Simulation summary

r2SCAN+D3(BJ) predicts that trigonal selenium in P3_121 (+1.5% shear strain between [0001] and [1-100]) (remark: doubtful: it relaxed to a cell whose proportions differ from the given one's by over 8%) has an energy relative to the unstrained cell of 0.429 meV/atom and a shear stress of 0.335 GPa. r2SCAN gives orthorhombic As2BIn3N2 in Pmm2 a volume of 18.0 Å³/atom. PBEsol predicts that monoclinic barium dititanate in C2/m has a hole mass (harmonic mean over directions) of 3.011 m_e. PET-OMat-S (machine-learned potential) predicts that orthorhombic Co2Mo3Rh2Ta in Fmm2 has a formation energy of -0.12 eV/atom. r2SCAN+D3(BJ)-ATM gives Mg2Pt2ZnIn in P-4m2 (at 4 GPa) a volume of 18.8 Å³/atom. LDA predicts that PdRu6Sn4 in P3m1 (at 6 GPa) has a net magnetic moment of 0.00 μB/atom. LDA predicts that tetragonal CoIr5Ni2 in I4/mmm has a net magnetic moment of 0.32 μB/atom. OFR2 predicts that hexagonal As2LiPdSr2 in P-6m2 (+0.5% uniaxial strain along [010]) has a calculated band gap of 0.00 eV. GAM gives rhombohedral F6InSb in R-3 (remark: doubtful: it relaxed to a cell whose proportions differ from the given one's by over 8%) an elastic Debye temperature of 241.2 K. HSE03 predicts that HfTi2PdNi3P4 in Pm (on the lattice of HfTi2PdNi3As4) has a density of states within about 0.4 eV of the Fermi level of 0.237 states/eV per atom. HSE06 gives BiAsS in Pnma a density of states within about 0.4 eV of the Fermi level of 0.042 states/eV per atom. HSEsol predicts that Ta2Ge in I4/mcm has a volume of 16.4 Å³/atom. SCAN predicts that monoclinic ordered Al2Te1.5Se1.5 in Cm has a calculated smallest direct gap of 2.731 eV. r2SCAN predicts that rhombohedral CdHg2S2Se in R3m (-0.75% biaxial strain in the (0001) plane) (remark: doubtful: the gap is so narrow that the bands may be crossed or inverted) has a calculated smallest direct gap of 0.055 eV. PBEsol predicts that tetragonal La2N2Se2Zr in I4/mmm has a hole mass (harmonic mean over directions) of 0.301 m_e, a shear modulus (Hill average) of 63.67 GPa, a Young's modulus (Hill average) of 159.9 GPa, an elastic constant C11 of 250.1 GPa and an elastic constant C12 of 98.23 GPa. HSE06 gives trigonal Ge2LaPt2Zr in P-3m1 a calculated band gap of 0.00 eV. HSE06 gives orthorhombic indium monosulfide in Pnnm (+4.5% shear strain between [010] and [001]) a calculated smallest direct gap of 2.528 eV. In the lab, unstrained InS (orthorhombic, Pnnm) shows a smallest direct gap of 2.58 eV (single crystal, 10 K, optical absorption). evGW0@r2SCAN predicts that monoclinic Br2Cl2I2Rb2Te in C2/m (-4.5% uniaxial strain along [010]) has a calculated band gap of 3.49 eV. r2SCAN gives β-quartz silicon dioxide (-1.6% uniaxial strain along [0001]) a lattice constant a of 5.096 Å, a lattice constant c of 5.456 Å, a density of 2.440 g/cm³, a mean distance to the nearest neighbour of 1.607 Å, a shortest distance from O to its first shell of neighbours of 1.607 Å and a longest distance from O to its first shell of neighbours of 1.607 Å. When unstrained SiO2 (high quartz (hexagonal, called α in source), P6222) is measured, the density is 2.533 g/cm³ (high-temperature form). When unstrained SiO2 (β-quartz (high temperature), P6222) is measured, a = 4.999, c = 5.457 Å (high-temperature phase). PBEsol gives tetragonal FePd5 in P4/mmm a volume of 14.1 Å³/atom. HSE06 gives Cu2HfSSe2 in C2/m a lattice constant a of 18.81 Å, a lattice constant b of 3.821 Å, a lattice constant c of 6.834 Å, a density of 6.729 g/cm³, a mean distance to the nearest neighbour of 2.405 Å and a β of the conventional cell of 95.18 °. PBEsol predicts that Ru3Co3Ni in I4mm (-4.5% biaxial strain in the (001) plane, other dimensions held) has a density of states within about 0.2 eV of the Fermi level of 1.336 states/eV per atom, an energy relative to the unstrained cell of 103.3 meV/atom and a mean in-plane stress, positive in tension of -35.31 GPa. r2SCAN predicts that monoclinic Ag3Ir2Ni in C2/m has a volume of 14.9 Å³/atom. WC gives Cu2NiSn in P4/mmm (-1.5% uniaxial strain along [110]) a calculated band gap of 0.00 eV.